Simulation summary

crystal & symmetry & system & lab value & theory & result \\
\hline
MnZnTiO4 & Imma & uniaxial strain ε = -0.75% along [001] & - & DFT-PBE & lattice constant a 6.013 Å; unit cell dimension b 6.036 Å; length of lattice vector c 8.753 Å; ρ 4.854 g/cm3; ⟨dNN⟩ 2.010 Å; shortest O–neighbor distance in the first coordination shell 1.984 Å \\
Sn3SiGe4 & Cm & - & - & DFT-PBEsol & lattice constant a 14.12 Å; unit cell dimension b 4.206 Å; length of lattice vector c 7.321 Å; ρ 5.233 g/cm3; ⟨dNN⟩ 2.526 Å; conventional-cell β 99.87 deg \\
MnFePtNi & Cmmm & - & - & DFT (LDA) & lattice constant a 7.158 Å; unit cell dimension b 10.06 Å; length of lattice vector c 2.568 Å; ρ 13.09 g/cm3; ⟨dNN⟩ 2.356 Å; shortest Mn–neighbor distance in the first coordination shell 2.103 Å \\
Zn2SSe & R3m & +2.4% uniaxial strain along [0001] & - & DFT-PBEsol & lattice constant a 3.865 Å; length of lattice vector c 19.52 Å; ρ 4.770 g/cm3; ⟨dNN⟩ 2.364 Å; shortest S–neighbor distance in the first coordination shell 2.340 Å; maximum distance from S to its first-shell neighbors 2.358 Å \\
CsVBr3 & P6_3/mmc & +3% biaxial strain parallel to (0001) & unstrained CsVBr3 (CsNiCl3 type, P63/mmc): a = 7.56, c = 6.32 Å & DFT-PBEsol & lattice constant a 7.684 Å; length of lattice vector c 6.345 Å; ρ 4.336 g/cm3; ⟨dNN⟩ 2.857 Å; shortest V–neighbor distance in the first coordination shell 2.610 Å; maximum distance from V to its first-shell neighbors 2.610 Å \\
In5GaTe2Se4 & - & isolated sheet & - & DFT-PBEsol & lattice constant a 4.042 Å; unit cell dimension b 20.95 Å; ⟨dNN⟩ 2.641 Å; z_max − z_min of the atomic positions 5.554 Å; shortest Ga–neighbor distance in the first coordination shell 2.488 Å; maximum distance from Ga to its first-shell neighbors 2.606 Å \\
PbSiGe2 & P3m1 & +0.8% biaxial strain parallel to (0001) & - & DFT-PBE & lattice constant a 4.253 Å; length of lattice vector c 21.13 Å; ρ 5.728 g/cm3; ⟨dNN⟩ 2.556 Å; shortest Ge–neighbor distance in the first coordination shell 2.417 Å; maximum distance from Ge to its first-shell neighbors 2.794 Å \\
Cu2ZnSnSe4 & I-42m & -0.8% biaxial strain in the (001) plane & unstrained Cu2ZnSnSe4 (stannite, I-42m): a = 5.684, c = 11.353 Å (XRD), density 5.67 g/cm³ (298 K) & DFT-PBEsol & lattice constant a 5.620 Å; length of lattice vector c 11.45 Å; ρ 5.761 g/cm3; ⟨dNN⟩ 2.417 Å; shortest Se–neighbor distance in the first coordination shell 2.383 Å; maximum distance from Se to its first-shell neighbors 2.586 Å \\
Sb2RuAlO6 & C2/m & P = 12 GPa & - & DFT-PBEsol & lattice constant a 5.602 Å; unit cell dimension b 5.217 Å; length of lattice vector c 7.440 Å; ρ 7.157 g/cm3; ⟨dNN⟩ 1.911 Å; shortest Al–neighbor distance in the first coordination shell 1.798 Å \\
rhombohedral barium titanate & - & +1.2% biaxial strain parallel to (0001) & unstrained BaTiO3 (P4mm): density 6.017 g/cm³; unstrained BaTiO3 (R3m): a = 5.654, c = 6.954 Å (diffraction) & DFT-PBE & lattice constant a 5.794 Å; length of lattice vector c 7.041 Å; ρ 5.675 g/cm3; ⟨dNN⟩ 2.056 Å; shortest Ba–neighbor distance in the first coordination shell 2.790 Å; maximum distance from Ba to its first-shell neighbors 2.980 Å \\
Al8C3Si3 & C2/m & - & - & DFT-PBEsol & lattice constant a 19.88 Å; unit cell dimension b 3.290 Å; length of lattice vector c 6.762 Å; ρ 2.570 g/cm3; ⟨dNN⟩ 2.097 Å; conventional-cell β 100.8 deg \\
Eu5Mn2Si6 & R-3m & - & - & PBE+U & lattice constant a 6.825 Å; length of lattice vector c 24.41 Å \\
ZrV4N5 & Immm & uniaxial strain ε = +1.2% along [100] & - & DFT (r2SCAN) & lattice constant a 3.026 Å; unit cell dimension b 4.213 Å; length of lattice vector c 14.91 Å; ρ 6.380 g/cm3; ⟨dNN⟩ 2.048 Å; shortest N–neighbor distance in the first coordination shell 2.022 Å \\
Zn2SnGeN4 & Pc & +0.75% uniaxial strain along [001] & - & DFT-PBE & lattice constant a 5.393 Å; unit cell dimension b 6.653 Å; length of lattice vector c 5.742 Å; ρ 6.096 g/cm3; ⟨dNN⟩ 1.971 Å; shortest N–neighbor distance in the first coordination shell 1.882 Å \\
NaLiAu2Ge2 & Imm2 & - & - & DFT (r2SCAN) & lattice constant a 4.318 Å; unit cell dimension b 6.924 Å; length of lattice vector c 7.605 Å; ρ 8.313 g/cm3; ⟨dNN⟩ 2.675 Å; shortest Li–neighbor distance in the first coordination shell 2.991 Å \\
La2FeAlO6 & P4/mmm & P = 10 GPa & - & DFT-PBE & lattice constant a 3.766 Å; length of lattice vector c 7.592 Å; ρ 7.041 g/cm3; ⟨dNN⟩ 2.034 Å; shortest La–neighbor distance in the first coordination shell 2.663 Å; maximum distance from La to its first-shell neighbors 2.676 Å \\
GdFe4B4 & P4_2/n & - & - & PBE+U & lattice constant a 6.984 Å; length of lattice vector c 3.812 Å \\
Hf2Ti3N5 & R-3m & -1% biaxial strain parallel to (0001) & - & DFT-PBE & lattice constant a 3.078 Å; length of lattice vector c 37.88 Å; ρ 9.148 g/cm3; ⟨dNN⟩ 2.166 Å; shortest N–neighbor distance in the first coordination shell 2.132 Å; maximum distance from N to its first-shell neighbors 2.218 Å \\
TiWN2 & P-6m2 & at 4 GPa & - & DFT (r2SCAN) & lattice constant a 2.859 Å; length of lattice vector c 5.475 Å; ρ 11.13 g/cm3; ⟨dNN⟩ 2.129 Å \\
BiSbTe2 & P3m1 & +2.4% biaxial strain parallel to (0001) & - & PBE+D3(BJ) & lattice constant a 4.465 Å; length of lattice vector c 22.97 Å; ρ 7.361 g/cm3; ⟨dNN⟩ 3.083 Å; shortest Te–neighbor distance in the first coordination shell 3.035 Å; maximum distance from Te to its first-shell neighbors 3.410 Å \\
Y3Ni6Ga2 & Im-3m & - & - & DFT-PBE & lattice constant a 8.891 Å \\
Zr2NTe & Pmm2 & +3% biaxial strain parallel to (100) & - & DFT-PBE & lattice constant a 3.229 Å; unit cell dimension b 3.537 Å; length of lattice vector c 6.752 Å; ρ 6.980 g/cm3; ⟨dNN⟩ 2.541 Å; shortest Zr–neighbor distance in the first coordination shell 2.351 Å \\
In3Al2GaSe4Te2 & - & isolated sheet, uniaxially strained by +0.75% along a shortest lattice vector & - & DFT-PBEsol & lattice constant a 3.995 Å; unit cell dimension b 20.45 Å; ⟨dNN⟩ 2.530 Å; z_max − z_min of the atomic positions 5.546 Å; shortest Ga–neighbor distance in the first coordination shell 2.435 Å; maximum distance from Ga to its first-shell neighbors 2.606 Å \\
SnGeSi2O8 & C2 & +3% biaxial strain parallel to (001) & - & DFT-PBE & lattice constant a 7.511 Å; unit cell dimension b 7.491 Å; length of lattice vector c 7.290 Å; ρ 3.041 g/cm3; ⟨dNN⟩ 1.674 Å; shortest O–neighbor distance in the first coordination shell 1.636 Å \\